Simulation summary

Compound, Symmetry, Case, Functional, Remark, Result, experimental value
Nd4Bi3Te, "I4/mmm, #139", -, r2SCAN+rVV10, -, elongation of the equilibrium shape 1.02; flatness of the equilibrium shape 1; mean surface energy of the equilibrium shape 0.64 J/m²; formation energy of a 5 nm particle -1.161 eV per atom; sphericity of the equilibrium shape 0.81, -
La2Al9, Cmcm, -, r²SCAN, -, volume 20.8 Å³/atom, -
Li9Co8Al19, "P-31m, #162", compare: mixture, GGA-PBEsol, -, volume in PBEsol 12.55 Å³ per atom; formation energy in PBEsol -0.356 eV per atom, -
Ba2HgSe2, "P42/mcm, #132", -, r2SCAN+rVV10, -, volume 35.2 Å³/atom, -
Cs2BaSrI6, P21/c, -, "an estimate of Ce³⁺'s light (PBEsol ΔSCF and a learned potential's force constants, scaled to measurement)", -, estimated energy of Ce³⁺'s 5d-4f emission 3.28 eV, -
Pr4MgNi(111) surface, "F-43m, #216", "different surface termination, without spin polarization", r²SCAN, -, surface energy 0.96 J/m2, -
Na4Al3HSi3O14(021) surface, "Cc, #9", -, r²SCAN, -, surface energy 1.10 J/m2, -
Li6O2Te, "Pnma, #62", -, HSE, -, theoretical least direct gap 4.64 eV, -
triclinic WO3, P-1, -, r2SCAN+rVV10, -, energy of formation -2.33 eV/atom, formation enthalpy = -843 kJ/mol (triclinic)
Y2Hf3Te2, I4/mmm, compare: mixture, PBEsol against the same mixture relaxed again, -, energy in PBEsol above the mixture of its competing phases 49 meV per atom, -
RuIrP2, P21/m, -, r²SCAN, -, shear modulus 62 GPa; Young's modulus 169 GPa, -
CuZn7Ge8N16, P1, -, r²SCAN, the magnetic order is undecided, largest atomic moment 0.55 μB; magnetisation 0.03 T; lead of parallel spins over the best other order 0.0 meV per magnetic atom, -
SrMg2As2, "P63/mmc, #194", -, r²SCAN, -, energy of formation -1.12 eV/atom, -
TiSn2O6, "Pbcn, #60", -, r²SCAN, -, volume 11.3 Å³/atom, -
MoFe4Sb4, I4/m, -, r²SCAN, -, mean surface energy of the equilibrium shape 0.53 J/m²; share of the equilibrium shape on its main form of face 77 %; flatness of the equilibrium shape 1; elongation of the equilibrium shape 2.48; sphericity of the equilibrium shape 0.79; formation energy of a 5 nm particle 0.190 eV per atom, -
PdCrO2, "R-3m, #166", -, r²SCAN, -, density 7.08 g/cm³; energy above competing phases -24 meV/atom; cohesive energy 5.01 eV/atom; states at Fermi level 0.13 per eV per atom, -